Formula & Space group & System & Functional & Remark & Cell volume per atom [Å³/atom] & experiment \\
\hline
WMoS₃Se & P3m1, #156 & -3.6% [0001] uniaxial strain & PET-OMat-S+D3(BJ) (machine-learned potential) & - & 17.5 & - \\
HfTiCu2Ge2 & I4mm & - & DFT (PBEsol) & - & 15.0 & - \\
MgMnTe₂ & P3m1, #156 & - & DFT (PBEsol) & not the ground state & 31.8 & - \\
Li₂FeF₅ & C2/c, #15 & - & PBE+U & - & 11.0 & - \\
In₂AlSb₃ & C222₁, #20 & - & DFT (PBEsol) & - & 32.6 & - \\
TiCrAlC & P3m1 & - & DFT (PBEsol) & - & 12.1 & - \\
tin(IV) oxide & C2, #5 & - & CHGNet 0.3.0 (machine-learned potential) & - & 27.2 & SnO2 (P42/mnm): volume 11.91 Å³/atom (diffraction) \\
Ga₂AlAs₃ & P3m1, #156 & - & PET-OMAD-S (machine-learned potential) & - & 22.8 & - \\